Ag2MoI4O14 (C2/c): theory against experiment

### Volume
| source | value | notes |
|---|---|---|
| revPBE | 18.12 Å³/atom | calculated |
| r²SCAN0 | 14.72 Å³/atom | calculated |
| vdW-DF2 | 16.39 Å³/atom | calculated |
| LAK | 15.47 Å³/atom | calculated |
| rVV10 | 14.88 Å³/atom | calculated |
| DFT-LDA | 13.21 Å³/atom | calculated |
| GGA-PBEsol | 14.1 Å³/atom | calculated |
| MS2 | 14.57 Å³/atom | calculated |
| GGA-PBE | 15.73 Å³/atom | calculated |
| HSE06+D3 | 14.38 Å³/atom | calculated |
| r2SCAN meta-GGA | 14.76 Å³/atom | calculated |
| BEEF-vdW | 16.62 Å³/atom | calculated |
| HSE06 hybrid DFT | 15.35 Å³/atom | calculated |
| PBE0 | 15.37 Å³/atom | calculated |
| measured | 14.80 Å³/atom | 293 K, diffraction |